DFT results

Ba4Sb3 (I-43d) was studied in r²SCAN+rVV10, where its density of electronic states at εF equals 1.10 per eV per atom.

Ta4CoNi (P4/mcc) was studied in r²SCAN, where its ε2^inter(3 eV) equals 19 and its ε2^inter(5 eV) equals 13.

Within r²SCAN, Au2Pd3Hf (Cmmm) is found to have a shear modulus of 65.5 GPa, a Young's modulus of elasticity of 175 GPa, a Poisson ratio of 0.33, a ρ of 15 g/cm^3, a bulk modulus (K) of 175 GPa and an AU of 0.38.

Within r²SCAN+rVV10, the Mössbauer signal from 99Ru nuclei in RuBaGe (P4/nmm) is found to have a Ru Mössbauer isomer shift with respect to ruthenium metal of -0.44 mm/s, a Ru quadrupole coupling constant of 0.58 mm/s, a zz component of the Ru electric-field-gradient tensor in its principal axis system of 7.47 ×10²¹ V/m² and an asymmetry parameter of the electric field gradient at Ru of 0.00.

As measured, SnSb2Te4 (R-3m) has a bulk modulus of 31.6 GPa (300 K, high-pressure powder XRD). Within r²SCAN+rVV10, SnSb2Te4 (R-3m) is found to have a bulk modulus of 33 GPa.

Within r²SCAN+U, GaIn2CeBr6 (P21/c) is found to have a ⟨q_Bader⟩(Ce) of 1.98 e, a ⟨q_Bader⟩(In) of 0.76 e, a ⟨q_Bader⟩(Ga) of 0.70 e and a ⟨q_Bader⟩(Br) of -0.70 e.

PaNaK2O4 (P2/m) was studied in r²SCAN, where its K 3p PDOS per atom integrated over occupied states equals 5.9, its band center ε_3p − E_VBM of occupied K states equals -12.72 eV, its Pa 6d PDOS per atom integrated over occupied states equals 1.7, its band center ε_6d − E_VBM of occupied Pa states equals -2.61 eV, its Pa 5f PDOS per atom integrated over occupied states equals 1.5 and its band center ε_5f − E_VBM of occupied Pa states equals -1.36 eV.

Mn5W (F-43m) was studied in r²SCAN, where its zz component of the W electric-field-gradient tensor in its principal axis system equals -6.05 ×10²¹ V/m² and its asymmetry parameter of the electric field gradient at W equals 0.00.

silver tetrathiophosphate (Pmn21) was studied in r²SCAN, where its bulk modulus equals 43 GPa.

K2Nb3Cl9 (C2/m) was studied in r²SCAN+rVV10, where its density-of-states mass of conduction electrons equals 13 m_e, its NC (300 K) equals 1.1e+21 per cm³, its energy separation between the two lowest conduction bands equals 0.00 eV, its hole effective mass mh* equals 8.2 m_e, its density-of-states mass md* for holes equals 6.4 m_e and its hole effective density of states (Nv) at 300 K equals 4.1e+20 per cm³.

Y4CoCr3O12 (P-1) was studied in r²SCAN+U, where its elastic constant C24 equals 2.4 GPa, its elastic constant C25 equals -1.6 GPa, its elastic constant C26 equals 3.5 GPa, its elastic constant C34 equals -0.1 GPa, its elastic constant C35 equals 2.5 GPa and its elastic constant C36 equals -0.3 GPa.

Within r²SCAN, Al7Ag2Y3 (R-3m) is found to have a shortest Ag–Al distance of 2.68 angstrom, a first-neighbor distance r(Al–Al) of 2.71 angstrom, a shortest Y–Al distance of 3.17 angstrom and a shortest Y–Ag distance of 3.20 angstrom.

RhZr6Te2 (P-62m) was studied in r²SCAN, where its elastic constant C11 equals 199 GPa, its elastic constant C12 equals 84.6 GPa, its elastic constant C13 equals 87.6 GPa, its elastic constant C33 equals 185 GPa and its elastic constant C44 equals 70.8 GPa.

Within HSE06, VNiSbO6 (P-31c) is found to have a calculated smallest valence-to-conduction band separation at the same k-point of 2.54 eV and a calculated fundamental gap including spin–orbit effects of 2.54 eV.

NiMnVS4 (Imma) was studied in r²SCAN, where its density of electronic states at εF equals 0.27 per eV per atom.

Ac2ScMoO6 (P21/c) was studied in r²SCAN+U, where its shortest Sc–O distance equals 2.10 angstrom, its shortest Mo–O distance equals 2.13 angstrom and its shortest Ac–O distance equals 2.51 angstrom.

MnSrKCl5 (C2/c) was studied in r²SCAN+U+rVV10, where its conduction-band effective mass along b equals 0.45 m_e, its electron mass in a direction 10° away from the perpendicular to the b–c plane equals 0.46 m_e and its conduction-band effective mass at 10° from the c axis equals 0.50 m_e.

Within r²SCAN, Ga6Zn2Sr (P4/mmm) is found to have an ε2^inter(3 eV) of 15 and an ε2^inter(5 eV) of 3.3.

Zn4NbTi5 (P4/mmm) was studied in r²SCAN, where its elastic constant C11 equals 129 GPa, its elastic constant C12 equals 112 GPa, its elastic constant C13 equals 99.2 GPa, its elastic constant C33 equals 161 GPa, its elastic constant C44 equals 76.9 GPa and its elastic constant C66 equals 97.3 GPa.

VFeZnO4 (C2/m) was studied in r²SCAN+U, where its mh at 3° to the (100) plane normal equals 1.2 m_e, its mh* (∥ b) equals 4.7 m_e and its m* of holes at 3° from the c-axis equals 5.1 m_e.

Within r²SCAN+rVV10, La4SbAs2S (Imma) is found to have an ε2^inter(0.5 eV) of 1.4, an ε2^inter(0.75 eV) of 0.64, an ε2^inter(1 eV) of 0.52, an ε2^inter(1.25 eV) of 0.99, an ε2^inter(1.5 eV) of 2.9 and an ε2^inter(2 eV) of 6.9.

Within r²SCAN, Cu4Zr2As5 (I4/mmm) is found to have a width of the hyperbolic frequency range of 0.00 eV and an average imaginary part of the interband relative permittivity (800–2500 nm) of 39.

Within r²SCAN, Al9Fe3Y (C2/m) is found to have a density of electronic states at εF of 0.33 per eV per atom.

La5CaP6 (C2/m) was studied in r²SCAN+rVV10, where its ε2^inter(0.5 eV) equals 11, its ε2^inter(0.75 eV) equals 6.5, its ε2^inter(1 eV) equals 6.8, its ε2^inter(1.25 eV) equals 7.2, its ε2^inter(1.5 eV) equals 6.9 and its ε2^inter(2 eV) equals 6.2.

Within r²SCAN, Cu2AsSe4 (P-42m) is found to have a ħω_p (intraband, unscreened) of 2.79 eV, an energy of the lowest plasmon mode of 17.98 eV, a solar absorptivity of the opaque material of 66 %, a daylight transmission at 10 nm thickness of 60 %, a width of the hyperbolic frequency range of 0.00 eV and an average imaginary part of the interband relative permittivity (800–2500 nm) of 9.9.

NiPbLi2O4 (Imma) was studied in r²SCAN+U, where its zz component of the Pb electric-field-gradient tensor in its principal axis system equals -22.5 ×10²¹ V/m², its asymmetry parameter of the electric field gradient at Pb equals 0.38, its zz component of the Ni electric-field-gradient tensor in its principal axis system equals 1.55 ×10²¹ V/m², its asymmetry parameter of the electric field gradient at Ni equals 0.17, its absolute value of eQV_zz/h at the nickel nucleus equals 6.09 MHz and its max. NQR freq. (Ni) equals 3.06 MHz.

Within r²SCAN, La4InSnN (Cmcm) is found to have a formation energy of -0.95 eV atom⁻¹.

Within r²SCAN, AlAg4F7 (C2/m) (remark: elastically unstable) is found to have an elastic constant C44 of 17.8 GPa, an elastic constant C55 of 8.2 GPa, an elastic constant C66 of -1.7 GPa, an elastic constant C15 of -2.4 GPa, an elastic constant C25 of -5.8 GPa and an elastic constant C35 of -13.4 GPa.

CoLa2 (Pnma) was studied in r²SCAN, where its ε2^inter(3 eV) equals 16 and its ε2^inter(5 eV) equals 6.2.

Al2MnCr3 (P4mm) was studied in r²SCAN, where its ħω_p (intraband, unscreened) equals 2.13 eV, its lowest unscreened intraband plasma energy over electric-field directions equals 1.35 eV, its energy of the lowest plasmon mode equals 17.59 eV, its solar absorptivity of the opaque material equals 48 %, its daylight transmission at 10 nm thickness equals 19 % and its width of the hyperbolic frequency range equals 0.00 eV.

VCuZn2 (P4/mmm) was studied in r²SCAN, where its average Bader volume per V atom equals 12.4 Å3, its average Bader volume per Cu atom equals 12.6 Å3 and its average Bader volume per Zn atom equals 13.9 Å3.

Within r²SCAN shifted to the HSE06 gap, CeLaO2Se (P3m1) is found to have a long-wavelength limit of the optical refractive index n∞ of 2.17, an ion-clamped dielectric constant of 4.69, a refractive index at 589 nm of 2.26, an optical anisotropy Δn in the long-wavelength limit of 0.024, a birefringence at 589 nm of 0.001 and a direct absorption onset at α = 1 μm⁻¹ of 2.73 eV.